Hg2TeSe (Pmn21) / r²SCAN+D3(BJ) / theoretical density 8.269 g/cm3 / mean nearest-neighbour distance 2.668 Å / length of lattice vector a 4.357 Å / unit cell dimension b 8.970 Å / unit-cell parameter c 6.246 Å / mean bond length at the Se site for 3-fold coordination 2.630 Å
ordered CdS0.6Te0.4 (I-4m2) / r²SCAN / volume per atom 29.0 Å^3/atom
CsLiSnS2 (C2/m) / r²SCAN+D3(BJ)-ATM / electron effective mass 0.46 mₑ
Ag3SbTe4 (C2/m) / MS0 / formation energy per atom -0.07 eV/atom
chalcopyrite CuBSe2 / r²SCAN / length of lattice vector a 5.286 Å / unit-cell parameter c 9.674 Å / theoretical density 5.707 g/cm3 / mean nearest-neighbour distance 2.162 Å / mean bond length at the B site for 4-fold coordination 2.090 Å
PdIn2 (P4/mmm) / SevenNet-l3i5 (machine-learned potential) / B0 63 GPa
TaRh (P4/mmm) / r²SCAN+rVV10 / DOS near EF (about ±0.2 eV) 0.707 states/eV per atom / mean carrier speed at the Fermi energy 6.550 10⁵ m/s
CsCu2BiCl6 (R-3), -2% uniaxial strain along [0001] / PBEsol / volume per atom 32.2 Å^3/atom
ordered Mg0.5Zn0.25Cd0.25Te (Pm) / RS-DDH / theoretical E_gap 2.56 eV
Rh2Ni3 (Immm), -0.5% biaxial strain in the (100) plane / PBEsol (remark: doubtful: two programs disagree under PBEsol) / magnetic moment 0.16 μB/atom
ordered Mo0.25W0.75O3 (P1) / HSE06 / B0 57 GPa
Tl4H4Te3Se (P1) / SevenNet-l3i5+D3(BJ) (machine-learned potential) / formation energy per atom -0.02 eV/atom
TiSi4C5 (Imm2) / GFN1-xTB (tight binding) / volume per atom 11.3 Å^3/atom
Nb4CN3 (P2/m) / MACE-MPA-0 (machine-learned potential) / B0 334 GPa
Sr4Zn3HgAs4 (P1) / MACE-MPA-0 (machine-learned potential) / formation energy per atom -0.72 eV/atom
Sr4NBiO (I4mm) / r²SCAN / electron effective mass 0.14 mₑ
Ag4TeS7 (P1) / r²SCAN / formation energy per atom -0.06 eV/atom
rock salt GaN, biaxial ε∥ = +1.5%, (110) plane / HSE06 / volume per atom 9.5 Å^3/atom; vs measured: unstrained GaN (P63mc): volume = 11.52 Å³/atom (diffraction)
ordered Ti0.5Zr0.5NbSi (I4mm) / MACE-MPA-0 (machine-learned potential) / formation energy per atom -0.66 eV/atom
MgCd3STe3 (Pm) / LDA (remark: doubtful: it includes the strain energy of another functional's geometry) / formation energy per atom -0.53 eV/atom
CsI2 (C2/m), biaxial ε∥ = -2%, (100) plane / r²SCAN / total (electronic + ionic) dielectric constant 11.2
ordered InP0.8Sb0.2 (I-4m2), biaxial ε∥ = -2%, (001) plane / r²SCAN / strain-induced change in total energy 6.123 meV atom⁻¹ / ⟨σ∥⟩ (tension positive) -1.823 GPa
stannite Cu2ZnGeSe4, under +5.4% shear between [001] and [100] / BEEF-vdW / strain-induced change in total energy 7.320 meV atom⁻¹ / shear stress 1.873 GPa
KRbSiF2Cl4 (Cm) / PBEsol (remark: doubtful) / hole effective mass (harmonic mean over directions) 1.494 mₑ